According to GGA-PBEsol, C15 HfZn2 (biaxially strained by -0.8% in the (001) plane) has a volume of 15.6 Å³ per atom. When unstrained HfZn2 (Fd-3m) is measured, the volume is 16.34 Å³/atom (diffraction). At the PET-OMat-S+D3(BJ) (machine-learned potential) level, Al1 In1 N2 [R3m, No. 160] shows a volume of 13.0 Å³ per atom.